{"compound": "Y3Sc2Al2N7", "space_group": "C2/m", "method": "r2SCAN meta-GGA", "calculated largest gap near E_F [eV]": 0.517, "calculated energy separation between the highest filled and lowest empty states [eV]": 0.517}
{"compound": "Cd2Pb2S3Se", "space_group": "R-3m", "method": "r2SCAN meta-GGA", "calculated largest gap near E_F [eV]": 0.883, "calculated energy separation between the highest filled and lowest empty states [eV]": 0.883}
{"compound": "Cs2ZrCl6", "space_group": "Fm-3m", "system": "neutral Zr interstitial, 36-atom cell", "method": "DD-PBE0", "remark": "doubtful: the k-mesh, or the interpolation on it, may be too coarse", "calculated largest gap near E_F [eV]": 3.131, "lab value": "Cs2ZrCl6 (Fm-3m): optical gap 4.77 eV (nanostructure, UV-visible absorption onset)"}
{"compound": "Na2RbCsS2", "space_group": "P4mm", "method": "HSE06 hybrid DFT", "calculated largest gap near E_F [eV]": 3.372, "calculated energy separation between the highest filled and lowest empty states [eV]": 3.372}
{"compound": "V2Ca3O8", "space_group": "C2/m", "system": "Ta replacing vanadium, 1 in 8", "method": "DD-RSH-CAM", "calculated largest gap near E_F [eV]": 6.977, "calculated energy separation between the highest filled and lowest empty states [eV]": 6.977, "lab value": "undoped V2Ca3O8 (R3c): optical gap 3.5 eV (fundamental absorption boundary, optical absorption)"}
{"compound": "geikielite (MgTiO3)", "space_group": "R-3", "system": "Au substituting for Mg, 1 in 8", "method": "HSE06 hybrid DFT", "remark": "doubtful", "calculated largest gap near E_F [eV]": 2.007, "lab value": "undoped MgTiO3 (geikielite, R-3): band gap 3.7 eV"}
{"compound": "Sc2Te3", "space_group": "P-1", "method": "HSE06 hybrid DFT", "calculated largest gap near E_F [eV]": 0.921, "calculated energy separation between the highest filled and lowest empty states [eV]": 0.921}
{"compound": "orthorhombic SiS2", "system": "Te replacing Si, 1 in 16", "method": "GAM", "calculated largest gap near E_F [eV]": 2.401, "calculated energy separation between the highest filled and lowest empty states [eV]": 2.401}
{"compound": "RbCsSb2S4", "space_group": "C2", "system": "neutral missing Rb atom, 32-atom cell", "method": "DFT-LDA", "calculated largest gap near E_F [eV]": 1.720, "calculated energy separation between the highest filled and lowest empty states [eV]": 0.000}
{"compound": "GaInCdSe2Te2", "space_group": "C2", "system": "neutral missing Te atom, 35-atom cell", "method": "HSE06 hybrid DFT", "calculated largest gap near E_F [eV]": 1.817, "calculated energy separation between the highest filled and lowest empty states [eV]": 1.817}
{"compound": "CuAgF6", "space_group": "R-3", "method": "PBE0-1/3", "calculated largest gap near E_F [eV]": 4.302, "calculated energy separation between the highest filled and lowest empty states [eV]": 4.302, "highest spin moment of any atom [μ_B]": 1.348}
{"compound": "β-MgMoO4", "space_group": "C2/m", "system": "Na substituting for Mg (site 1 of 2), 1 in 8", "method": "DD-r²SCANH", "remark": "doubtful", "calculated largest gap near E_F [eV]": 3.552, "lab value": "MgMoO4 (C2/m): optical gap 4.97 eV (the energy at which the edge's Urbach tails converge, from 100 to 500 K, by optical absorption, on a single crystal)"}
{"compound": "Cd5PbS6", "space_group": "Pm", "system": "neutral missing S atom (site 4 of 6), 24-atom cell", "method": "HSE06 hybrid DFT", "calculated largest gap near E_F [eV]": 1.899, "calculated energy separation between the highest filled and lowest empty states [eV]": 1.899}
{"compound": "chalcopyrite SnZnP2", "space_group": "I-42d", "system": "Bi replacing P, 6.25% Bi", "method": "HSE06 hybrid DFT", "calculated largest gap near E_F [eV]": 1.223, "calculated energy separation between the highest filled and lowest empty states [eV]": 1.223, "lab value": "undoped SnZnP2 (chalcopyrite, I-42d): band gap 1.66 eV (at Γ)"}
{"compound": "ZnSr2O2I2", "system": "N replacing O in a sheet, 1 in 8", "method": "HSE06 hybrid DFT", "remark": "doubtful", "calculated largest gap near E_F [eV]": 1.450, "calculated energy separation between the highest filled and lowest empty states [eV]": 1.306, "total spin moment per cell [μ_B]": 1, "highest spin moment of any atom [μ_B]": 0.572}
{"compound": "TlAlMo2O8", "space_group": "P-3m1", "method": "GW (G0W0 from r²SCAN)", "calculated largest gap near E_F [eV]": 6.429, "calculated energy separation between the highest filled and lowest empty states [eV]": 6.429}